We ran PBE+D3 on Hf2SnC MAX phase and found that its bulk elastic modulus is 148 GPa. When it is measured, the bulk modulus is 169 GPa (211 MAX phase, hexagonal, powder, 300 K, high-pressure energy-dispersive XRD in DAC).
We ran DFT (r2SCAN) on In2Te3 (space group No. 44) (structure relaxed with r2SCAN+rVV10) and found that its electronic contribution to the dielectric constant is 9.21.
When KSbSe2 (space group No. 2) is calculated with DFT (LDA), the volume is 28.1 Å^3/atom. Experimentally, KSbSe2 (P-1) has a volume of 30.48 Å³/atom (diffraction).
When scheelite SrWO4 is calculated with BLYP, the ΔHf is -2.87 eV atom⁻¹. Experimentally, it has a formation enthalpy of -1639.7 kJ/mol, or -2.8324 eV/atom (tetragonal, 298 K).
We ran optB86b-vdW on full-Heusler Rh2MnGe and found that its m_spin(Rh) is 0.00 μB and its m_spin(Mn) is 3.50 μB.
We ran BEEF-vdW on CsCl-type LaAg (space group Pm-3m) and found that its ΔHf is -0.27 eV atom⁻¹.
When KAsSe2 (space group Cc) is calculated with revPBE+D3, the ΔHf is -0.58 eV atom⁻¹.
We ran rVV10 on chalcopyrite AgGaSe2 (space group I-42d) and found that its volume is 26.1 Å^3/atom. Experiment gives it a volume of 24.42 Å³/atom (diffraction).
We ran revPBE+D3 on MoBr3 (space group No. 59) (remark: in its own antiferromagnetic order) and found that its net magnetization is 0.00 μB per atom.
We ran rVV10 on CuAu-type NbIr and found that its volume is 16.5 Å^3/atom. Experiment gives it a volume of 15.67 Å³/atom (diffraction).
When sellaite (MgF2) is calculated with BLYP (remark: without LO-TO splitting), the maximum zone-center phonon frequency (no LO-TO splitting) is 484 cm⁻¹. In experiments on it, the highest zone-centre phonon is 511.2 cm⁻¹ (rutile, single crystal, 300 K, Raman spectroscopy).
We ran DFT (LDA) on CoP (space group No. 62) and found that its bulk elastic modulus is 235 GPa.
We ran AM05 on SrMg3SiN4 (space group No. 88) and found that its a-axis lattice constant is 11.525 Å and its c is 13.558 Å. Experiment gives it a = 11.495, c = 13.512 Å (293 K, diffraction).
When pyrite-type PtAs2 is calculated with vdW-DF-cx, the a-axis lattice constant is 5.995 Å. In the lab, it shows a = 5.97 Å (cP12).
When Na2MnGe2Se6 (space group No. 140) is calculated with revPBE, the m_spin(Mn) is 4.21 μB.
We ran evGW0 on Ba3MgTa2O9 (space group No. 164) (structure relaxed at the r²SCAN level) and found that its calculated Eg^dir is 5.92 eV.